Computed values

According to DFT (r2SCAN), BaSrHfPbO6 (No. 25) (remark: doubtful) has a V/N of 14.8 Å3/atom.
According to optB88-vdW, Zr3Se4Te2 (No. 12) (at a pressure of 1.5 GPa) has a V/N of 27.1 Å3/atom.
At the PET-OMat-S (machine-learned potential) level, ZrNb2TaSi8 (No. 21) shows a V/N of 15.2 Å3/atom.
At the GFN1-xTB (tight binding) level, ordered Ge0.875Si0.125 (No. 8) shows a V/N of 24.0 Å3/atom.
According to DFT (PBEsol), InGa4N2Sb3 (No. 160) has a V/N of 22.1 Å3/atom.
According to AM05, GeSi3O8 (P3) has a V/N of 15.8 Å3/atom.
According to DFT (PBEsol), ordered Hf0.25Zr0.25Ti0.5O2 (No. 8) has a V/N of 13.2 Å3/atom.
According to AM05, PdNi (P-6m2) (+1.5% biaxial strain in the (10-10) plane) has a V/N of 12.9 Å3/atom.
According to DFT (PBE), ordered Si0.5Ge2.5N4 (No. 6) ((001) biaxial strain, ε = +1.6%) has a V/N of 12.7 Å3/atom.
According to DFT (PBE), ordered Ba0.5Sr0.5ZrO3 (No. 225) has a V/N of 14.8 Å3/atom.
At the PET-MAD-S 1.6 (machine-learned potential) level, ordered NaAl0.5In0.5Si2O6 (No. 5) ((001) biaxial strain, ε = +2.4%) shows a V/N of 11.2 Å3/atom.
At the rVV10 level, zinc-blende CdSe (No. 216) (uniaxial strain ∥ [110]: -0.5%) shows a V/N of 30.0 Å3/atom. Measurements on unstrained CdSe (P63mc) find a volume of 28.05 Å³/atom (diffraction).
At the DFT (PBE) level, CoMn (No. 187) (remark: doubtful) shows a V/N of 10.4 Å3/atom.
According to DFT (PBE), ordered Sn0.1Si0.4Ge0.5 (No. 160) has a V/N of 24.0 Å3/atom.
At the SCAN level, Sb (No. 221) shows a V/N of 29.3 Å3/atom. As measured, it has a volume of 31.55 Å³/atom (diffraction).
According to MACE-MPA-0 (machine-learned potential), In4PBi3 (No. 38) (uniaxial strain ∥ [010]: -0.5%) has a V/N of 29.0 Å3/atom.
According to DFT (PBE), GeSc2Se2Te2 (No. 119) has a V/N of 26.9 Å3/atom.
At the DFT (r2SCAN) level, bcc Ba shows a V/N of 65.1 Å3/atom. Experiment gives it a volume of 63.44 Å³/atom (300 K, diffraction).
At the DFT (PBEsol) level, BaAl4 (No. 139) ((001) biaxial strain, ε = +4.5%) shows a V/N of 24.2 Å3/atom.
According to DFT (PBEsol), NaCl-type SnS has a V/N of 23.7 Å3/atom. In the lab, it shows a volume of 24.39 Å³/atom (diffraction).
According to GFN1-xTB (tight binding), SiSn (Fm-3m) has a V/N of 19.6 Å3/atom.
At the DFT (PBE) level, ordered W0.5Mo0.5Al5 (No. 149) (uniaxial strain ∥ [11-20]: -1.5%) shows a V/N of 15.3 Å3/atom.
According to PET-OMat-S (machine-learned potential), SnC (No. 186) (uniaxial strain ∥ [1-100]: -3%) has a V/N of 16.1 Å3/atom.
At the DFT (PBE) level, Pr2V3Cu9P7 (Pm) shows a V/N of 14.3 Å3/atom.
At the PET-OMat-S (machine-learned potential) level, WPtTe4 (No. 164) (remark: doubtful: it relaxed to a cell whose proportions differ from the given one's by over 8%) shows a V/N of 28.3 Å3/atom.
According to DFT (PBE), CrMoN2 (P-3m1) (+2.4% biaxial strain in the (0001) plane) (remark: doubtful) has a V/N of 9.5 Å3/atom.
At the DFT (r2SCAN) level, Zr2HfSe6 (I4/mmm) (at 6 GPa) shows a V/N of 22.3 Å3/atom.
At the DFT (PBE) level, ordered VTa0.5Nb0.5O4 (No. 21) ((001) biaxial strain, ε = -4.5%) shows a V/N of 11.9 Å3/atom.
According to DFT (r2SCAN), Ga2AlSb3 (No. 12) has a V/N of 23.1 Å3/atom.
At the SevenNet-0 (machine-learned potential) level, ordered CdSe0.5S0.5 (No. 46) shows a V/N of 28.1 Å3/atom.
According to DFT (PBEsol), GaAl2As3 (No. 156) (uniaxial strain ∥ [1-100]: -0.8%) has a V/N of 22.8 Å3/atom.
According to rVV10, rock-salt GeSe (No. 225) (at a pressure of 4 GPa) has a V/N of 22.2 Å3/atom. In the lab, GeSe (Pnma) at ambient pressure shows a volume of 22.57 Å³/atom (diffraction).